hexagonal WHfMo2S8 (space group P-6m2), keeping the WTiMo2S8 lattice by HSEsol+SOC -> average DOS within approximately ±0.4 eV of the Fermi level 0.076 states/eV per atom
fluorite-type LuH2 (space group Fm-3m), applied [001]–[110] shear of +4.5% by r²SCAN -> ρ(300 K) 14.0 μΩ cm [measured: unstrained LuH2 (cubic fluorite, Fm-3m): resistivity = 9.3 μΩ cm (295 K, four-probe resistivity)]
orthorhombic TaMoSi (space group Ima2) by TM -> average DOS within approximately ±0.2 eV of the Fermi level 0.772 states/eV per atom
orthorhombic Pb2Sb2O4BrCl (space group Amm2), under uniaxial strain of +1.6% in the [001] direction by BEEF-vdW -> cell volume per atom 20.9 Å3/atom